Computed values

compound; space group; system; theory; remark; result; measured
In3S4; C2/m; -; r²SCAN; -; "lattice constant a 14.04 Å; lattice constant b 3.833 Å; lattice constant c 6.550 Å; density 4.844 g/cm³; mean distance to the nearest neighbour 2.599 Å; β of the conventional cell 113.2 °"; -
NbVInC; P-3m1; -; r²SCAN; -; "lattice constant a 3.123 Å; lattice constant c 13.87 Å; density 7.676 g/cm³; mean distance to the nearest neighbour 2.314 Å"; -
CrFe3Te4; P-43m; -; MACE-MPA-0 (machine-learned potential); -; bulk modulus 10 GPa; -
PuSi; F-43m; -; r²SCAN; not the ground state; volume 33 Å³/atom; PuSi (Pnma): volume 21.85 Å³/atom (diffraction)
Sc8Cd3Ag; C2/m; +1.12% shear strain between [010] and [100]; r²SCAN; -; "density of states within about 0.4 eV of the Fermi level 1.295 states/eV per atom; energy relative to the unstrained cell 0.333 meV/atom; shear stress 0.418 GPa"; -
SiSn; P-3m1; -; PBE0; doubtful; calculated band gap 1.5 eV; -
Ru7Ir; P-6m2; -; MACE-MPA-0 (machine-learned potential); -; volume 14 Å³/atom; -
YOF; P63/mmc; -; r²SCAN; -; volume 14 Å³/atom; YOF (R-3m): volume 13.10 Å³/atom (diffraction)
V5S2; I4/mmm; -; vdW-DF3-opt1; -; density of states within about 0.2 eV of the Fermi level 0.815 states/eV per atom; -
GeSeS; P4/mbm; -; mBEEF; -; formation energy 0.2 eV/atom; -
Ta8Ru3Zn; P4/mmm; -; MACE-MPA-0 (machine-learned potential); -; "elastic constant C44 87.92 GPa; Poisson's ratio (Hill average) 0.380"; -
Cu2Sb-type MnAlGe; P4/nmm; +0.5% uniaxial strain along [100]; TASK; -; calculated band gap 0.0 eV; unstrained MnAlGe (P4/nmm): band gap 0 eV (metallic, no gap)